Simulation summary

At the r²SCAN level, InGaN2 (P3m1) shows a volume of 14 Å³ per atom.
According to EAM (force field), Co2Cu5Al (R-3m) (uniaxial strain ε = -0.75% along [0001]) has a volume of 12 Å³ per atom.
At the rVV10 level, Cl (Pbca) (at 6 GPa) (remark: doubtful: it relaxed to a cell whose proportions differ from the given one's by over 8%) shows a volume of 21 Å³ per atom. Experimentally, Cl (Cmce) at ambient pressure has a volume of 29.12 Å³/atom (160 K, diffraction).
According to rSCAN, NaScAg2Cl6 (R3) (remark: doubtful) has a hole mass (harmonic mean over directions) of 4.266 m_e.
At the LDA level, delafossite copper indium oxide (R-3m) (uniaxial strain ε = -1% along [1-100]) shows a volume of 13 Å³ per atom. Experiment gives unstrained CuInO2 (R-3m) a volume of 13.60 Å³/atom (diffraction).
According to AM05, BaSbH (P1) has a calculated band gap of 0.3 eV.
At the GGA-PBEsol level, NbVZr2Ti4As4 (Amm2) shows a net moment of 0.1 μB per atom.
At the HSE level, NiCo6Al (P4/mmm) shows a density of states within about 0.2 eV of the Fermi level of 0.239 states/eV per atom, a spin polarisation near the Fermi level of 3.40 % and a largest spin moment on one atom of 2.094 μB.
At the GGA-PBEsol level, Y2CoNi (P4/mmm) shows a longitudinal speed of sound in a polycrystal of 4.702 km/s, a transverse speed of sound in a polycrystal of 2.465 km/s and an elastic Debye temperature of 311.9 K.
According to vdW-DF-C09, In2B4PSb5 (P3m1) has a calculated band gap of 0.0 eV.
At the vdW-DF-cx level, RhAu4 (Immm) shows an energy of formation of 0.1 eV per atom.
According to DD-r2SCANH, Sn2PtS6 (C2/m) (-1% (001) biaxial strain) has a calculated band gap of 2.4 eV.
According to SevenNet-l3i5 (machine-learned potential), Ta2V2Cr7FeMo4 (I-42m) has a volume of 14 Å³ per atom.
At the r2SCAN+D3(BJ) level, HfSn3S5Te3 (P3m1) shows a volume of 26 Å³ per atom.
At the GGA-PBEsol level, Cs2SnClBr5 (I4mm) (remark: doubtful) shows a hole mass (harmonic mean over directions) of 1.089 m_e.
According to r²SCAN, Pt4GeTe5 (R-3m) has a volume of 22 Å³ per atom.
At the r²SCAN level, RaAs2O6 (P-31m) shows a hole mass (harmonic mean over directions) of 2.233 m_e.
At the HSE level, LiTiRhSn (F-43m) shows an energy of formation of -0.8 eV per atom.
At the TASK level, boron monoselenide (R-3m) (under 4 GPa) shows a hole mass (harmonic mean over directions) of 0.429 m_e.
According to HISS, pyrite platinum pernitride (+1.6% (001) biaxial strain) (remark: doubtful) has a mean electron mass of 0.64 electron masses.
According to GGA-PBEsol, SnPd2Te3Se3 (P3m1) (remark: doubtful: it relaxed to a cell whose proportions differ from the given one's by over 8%) has a density of states within about 0.2 eV of the Fermi level of 0.460 states/eV per atom.
According to r²SCAN, strontium hafnate (Cmcm) (uniaxial strain ε = +2% along [100]) has a mean electron mass of 0.55 electron masses.
According to LDA, Nb4Al (Fmmm) has a density of states within about 0.2 eV of the Fermi level of 0.981 states/eV per atom.
According to LDA, Ag5Cu3 (P2/m) (+1.6% biaxial strain in the (001) plane, other dimensions held) has a density of states within about 0.2 eV of the Fermi level of 0.318 states/eV per atom.